DFT results

Q: What does DFT-PBEsol give for Li$_3$RbCs$_3$Te$_3$ (P4/nmm)?
A: The bulk modulus is 9 GPa.

Q: What does r2SCAN+U give for V$_3$Sr$_2$O$_9$ (Cc)?
A: The bulk modulus is 90 GPa.

Q: What does DFT-r2SCAN give for Cs2Bi4O11 (C2/m)?
A: The bulk modulus is 58 GPa.

Q: What does DFT-PBEsol give for ordered HfTa$_{0.5}$Nb$_{0.5}$C$_2$ (R$\bar{3}$m)?
A: The bulk modulus is 291 GPa.

In experiments on Ti3N4 (I-43d), the bulk modulus is 290 GPa (X-ray P-V equation of state in a diamond anvil cell).
Task: estimate the DFT-r2SCAN result for trititanium tetranitride (Ti$_3$N$_4$) (R$\bar{3}$m).
Answer: bulk modulus 208 GPa

Q: What does r2SCAN+U give for Rh$_2$Ni$_9$O$_{12}$ (C2/m)?
A: The bulk modulus is 198 GPa.

Task: estimate the r2SCAN+rVV10 result for CdF$_2$·2H$_2$O (I$\bar{4}$m2).
Answer: bulk modulus 61 GPa

In experiments on BiVO4 (C2/c), the bulk modulus is 150 GPa.
Task: estimate the DFT-r2SCAN result for bismuth orthovanadate (BiVO$_4$) (P2$_1$/m).
Answer: bulk modulus 36 GPa

Q: What does r2SCAN+rVV10 give for Sn$_2$MgCaN$_4$ (R$\bar{3}$m)?
A: The bulk modulus is 171 GPa.

Q: What does DFT-r2SCAN give for Ti$_2$BN (Pmma)?
A: The bulk modulus is 231 GPa.

Q: What does r2SCAN+D4 give for BiAsO3 (P21/c)?
A: The bulk modulus is 31 GPa.

Q: What does DFT-r2SCAN give for Ag$_6$GeO$_8$S (I4$_1$/amd)?
A: The bulk modulus is 80 GPa.

Q: What does r2SCAN+U give for Mg$_3$Ge$_3$V$_2$O$_{12}$ (C2/c)?
A: The bulk modulus is 100 GPa.

Q: What does r2SCAN+rVV10 give for Hg$_3$Er$_2$Na$_2$ (I4/mmm)?
A: The bulk modulus is 23 GPa.

Task: estimate the DFT-r2SCAN result for Ba5Mo4SbO8F21 (P1).
Answer: bulk modulus 32 GPa

Q: What does DFT-r2SCAN give for PbZr$_4$O$_2$ (P6$_3$/mmc)?
A: The bulk modulus is 146 GPa.

Q: What does DFT-r2SCAN give for Pd$_3$La$_7$ (P6$_3$mc)?
A: The bulk modulus is 43 GPa.

As measured, GdNbO4 (C2/c) has a bulk modulus of 164 GPa (powder, high-pressure X-ray diffraction).
Q: What does DFT-r2SCAN give for gadolinium orthoniobate (GdNbO$_4$) (I4$_1$/amd)?
A: The bulk modulus is 132 GPa.

Q: What does DFT-r2SCAN give for ordered RuGe$_{0.125}$Si$_{0.875}$ (Pm$\bar{3}$m)?
A: The bulk modulus is 275 GPa.

Task: estimate the DFT-r2SCAN result for Sn$_8$Ga$_7$Ti$_{20}$ (Pmma).
Answer: bulk modulus 119 GPa

Task: estimate the DFT-r2SCAN result for Li4BaCa2Si2N6 (C2/m).
Answer: bulk modulus 99 GPa

Task: estimate the DFT-r2SCAN result for PtIr$_2$Zr (P4/mmm).
Answer: bulk modulus 276 GPa

Q: What does DFT-r2SCAN give for TaHfBa$_2$RbO$_7$ (P4/mmm)?
A: The bulk modulus is 107 GPa.

Q: What does DFT-r2SCAN give for NaGdGe38Se8S32 (P1)?
A: The bulk modulus is 25 GPa.